Computed values

Task: estimate the SevenNet-l3i5 (machine-learned potential) result for NiCo₃Si₈ (#47) (+3% axial strain in the [001] direction).
Answer: V/N 13 A^3/atom

Q: What does DFT (LDA) give for Tl₂TeCl₆ (#225) ((001) in-plane biaxial strain of +1.5%)?
A: The energy relative to the unstrained structure is 0.805 meV atom⁻¹ and the half-trace of the in-plane stress tensor (compression negative) is 0.474 GPa.

Q: What does PBE+D3(BJ) give for InAgCl₄ (#12)?
A: The V/N is 25 A^3/atom.

Q: What does DFT-HSE06 give for TiSiO4 (Cmmm) (+1.6% biaxial strain in the (010) plane, other dimensions held)?
A: The calculated minimum vertical band gap is 2.595 eV.

Q: What does DFT-PBEsol give for Li7MnAs4 (P-42m)?
A: The net spin moment is 0.2 Bohr magnetons per atom.

In experiments on unstrained BiI (C2/m), the volume is 39.78 Å³/atom (diffraction).
Task: estimate the PBE+D3(BJ) result for β-BiI ((100) in-plane biaxial strain of +2.4%).
Answer: V/N 41 A^3/atom

Q: What does DFT-PBE give for HfCr5CN5 (P3m1) (remark: doubtful)?
A: The calculated density is 8.191 g/cm3, the mean nearest-neighbour distance is 2.045 Å, the a-axis length is 2.771 Å, the c-axis length is 15.88 Å and the mean distance between the chromium site and the 6 closest atoms is 2.041 Å.

Q: What does DFT-HSE06 give for CdSeO3 (Pnma)?
A: The calculated minimum vertical band gap is 4.901 eV.

Task: estimate the DFT-PBE result for Hg2SSe (P-4m2) (on the lattice of Cd2SSe) (remark: doubtful: the k-mesh, or the interpolation on it, may be too coarse).
Answer: elastic constant C44 16.94 GPa, ν (Hill average) 0.401, longitudinal wave velocity of the polycrystalline aggregate 3.029 km s⁻¹, transverse acoustic velocity v_T in polycrystalline form 1.229 km s⁻¹ and θ_D from elastic constants 136.6 K

Q: What does HSE06@PBE give for PdSrBaO₃ (#44) (under 3 GPa)?
A: The calculated band gap is 2.1 eV.

Q: What does DFT-PBEsol give for CoTiSi (#189) (-1.5% axial strain in the [0001] direction)?
A: The V/N is 13 A^3/atom.

Q: What does GFN1-xTB (tight binding) give for ordered W₀.₂₅Mo₀.₇₅S₂ (#25) ((010) plane strained biaxially by +2%, remaining dimensions unchanged) (remark: doubtful: it relaxed to a cell whose proportions differ from the given one's by over 8%)?
A: The calculated minimum vertical band gap is 1.029 eV.

When unstrained ZnSe0.5Te0.5 (alloy, F-43m) is measured, the band gap is 2.12 eV.
Task: estimate the PBE+D3 result for ordered ZnSe₀.₅Te₀.₅ (#156) ((11-20) in-plane biaxial strain of -1.5%).
Answer: calculated band gap 0.5 eV

When Pd (Fm-3m) is measured, the C44 is 71.73 GPa (cubic, single crystal, 300 K), the Poisson's ratio is 0.39 (296 K, annealed), the longitudinal speed of sound is 4540 m/s (fcc, 293 K), the transverse speed of sound is 1932 m/s (polycrystal, 293 K) and the Debye temperature is 275 K.
Task: estimate the DFT-PBEsol result for Pd (Fm-3m).
Answer: elastic constant C44 78.87 GPa, ν (Hill average) 0.379, longitudinal wave velocity of the polycrystalline aggregate 4.814 km s⁻¹, transverse acoustic velocity v_T in polycrystalline form 2.126 km s⁻¹ and θ_D from elastic constants 292.4 K

Task: estimate the DFT-PBE result for Bi₂AuAgK₄ (#12) ((100) in-plane biaxial strain of -1%).
Answer: m_e* 0.21 m0

Q: What does DFT (LDA) give for B2NP (P3m1) (at 2 GPa)?
A: The V/N is 9 A^3/atom.

Q: What does LAK give for SnHfSr₂O₆ (#225)?
A: The calculated band gap is 4.9 eV.

Q: What does DFT-PBE give for an isolated sheet of ordered Ta₂Se₀.₅S₀.₅?
A: The a-axis length is 3.363 Å, the mean nearest-neighbour distance is 2.677 Å and the vertical distance between the top and bottom atoms is 7.112 Å.

Q: What does HSE06@PBE give for an isolated sheet of ordered In₀.₅Ga₀.₅S (remark: doubtful)?
A: The electron affinity χ is 4.3 eV.

Task: estimate the WC result for CuO (#131).
Answer: density of states within about 0.2 eV of the Fermi energy 0.562 states/eV per atom and average band velocity magnitude at E_F 2.939 10⁵ m/s

Task: estimate the DFT-PBEsol result for Ga₂Rh₃La (#191) ((0001) in-plane biaxial strain of -2%).
Answer: half-trace of the in-plane stress tensor (compression negative) -5.156 GPa

Task: estimate the DFT-PBE result for an isolated sheet of MnPS₃ (remark: not the ground state).
Answer: calculated band gap 0.0 eV

Task: estimate the DFT-PBEsol result for NiMnP (#189).
Answer: net spin moment 0.7 Bohr magnetons per atom

Task: estimate the PET-OMat-S (machine-learned potential) result for Sn₂InAu (#164) (remark: without LO-TO splitting).
Answer: ω_max(Γ) 127 cm⁻¹